DFT results

orthorhombic CdSe2Zn in #31 by HSE => computed Eg 1.82 eV; vs observed: CdSe2Zn (alloy, F-43m): band gap = 2.1 eV (experimental value quoted from Adachi's 2009 compilation)
AgAuSn4 in P4/mmm by GAM => formation energy 0.06 eV per atom
monoclinic AsGaIn3Sb3 in #6, on the lattice of In3GaPSb3 by GGA-PBEsol => frequency of the lowest Γ-point optical mode (negative values denote imaginary frequencies) 24.14 1/cm
KIrTe2 in P-3m1 by rSCAN (remark: doubtful: it includes the strain energy of another functional's geometry) => formation energy -0.65 eV per atom